Computed values

| compound | symmetry | functional | V/N [Å3/atom] | experiment |
|---|---|---|---|---|
| ZnMgLi2Sb2 | #122 | optB86b-vdW | 22.9 | - |
| CdOHCl | #186 | r²SCAN+rVV10 | 14.7 | volume 14.87 Å³/atom (diffraction) |
| TcNbO6 | #146 | vdW-DF-cx | 13.1 | - |
| NaTiO5P | #9 | r²SCAN+rVV10 | 11.1 | - |